Computed values

compound  space group  system  theory  remark  result  expt.
Heusler Ga2IrLi  -  germanium on the gallium site, 1 in every 16 substituted  PBEsol  -  density of states within about 0.4 eV of the Fermi energy 0.384 states/eV per atom  -
orthorhombic Pd2Si (dipalladium silicide)  Pnma, No. 62  neutral palladium-on-silicon antisite defect, periodic cell with 24 atoms  LAK  -  density of states within about 0.4 eV of the Fermi energy 0.277 states/eV per atom  -
trigonal Ni5Pt3Ge2Si2  P3m1, No. 156  -  PBE  -  density of states within about 0.4 eV of the Fermi energy 0.427 states/eV per atom  -
monoclinic Cu3Co2IrMoW  Pm, No. 6  -  LDA  -  density of states within about 0.4 eV of the Fermi energy 0.884 states/eV per atom  -
hexagonal Ir-Cu-Al compound IrCuAl2  P63mc, No. 186  gold on the iridium site, 1 in every 8 substituted  PBE  -  density of states within about 0.4 eV of the Fermi energy 0.364 states/eV per atom  -
orthorhombic TiHfGe2Si2  F222, No. 22  -  PBEsol  -  density of states within about 0.4 eV of the Fermi energy 0.334 states/eV per atom  -
trigonal tantalum tin selenide (TaSnSe4)  P-3m1, No. 164  antimony on the tantalum site, 1 in every 4 substituted  PBE+D3(BJ)  -  density of states within about 0.4 eV of the Fermi energy 0.222 states/eV per atom  -
Sn2Ge5C  Pm  -  PBEsol  -  density of states within about 0.4 eV of the Fermi energy 0.253 states/eV per atom  -
Zr6P2O  C2/m  neutral P vacancy, 27-atom cell  PBE  -  density of states within about 0.4 eV of the Fermi energy 0.738 states/eV per atom  -
hexagonal Al-Cu compound AlCu  P63/mmc, No. 194  gold on the copper site, 25% Au doping  PBEsol  -  density of states within about 0.4 eV of the Fermi energy 0.268 states/eV per atom  -
tetragonal lanthanum silver antimonide (LaAgSb2)  P4/nmm, No. 129  bismuth on the antimony site (4-fold site), 25% Bi doping  PBEsol  -  density of states within about 0.4 eV of the Fermi energy 0.318 states/eV per atom  -
Ba2LiOsO6  Fm-3m  Sr substituting for Ba, 12.5% Sr  PBE  doubtful  density of states within about 0.4 eV of the Fermi energy 0.402 states/eV per atom  -
LiRh  P-6m2  -  PBE  doubtful  density of states within about 0.4 eV of the Fermi energy 0.664 states/eV per atom  -
Ti  Fm-3m  -  PBE  -  density of states within about 0.4 eV of the Fermi energy 1.690 states/eV per atom; free-carrier plasma energy averaged over all directions 5.777 eV; direction-averaged resistivity scaling figure of merit (ρ0λ) 5.491 10⁻¹⁶ Ω m²  Ti (P63/mmc): plasma energy 2.52 eV (Drude fit by eye to infrared optical constants)
cubic yttrium platinum germanide (YPtGe)  F-43m, No. 216  -  LDA  -  density of states within about 0.4 eV of the Fermi energy 0.956 states/eV per atom  -
HfZrTi2Mo2N6  Pm  -  rSCAN  -  density of states within about 0.4 eV of the Fermi energy 0.305 states/eV per atom  -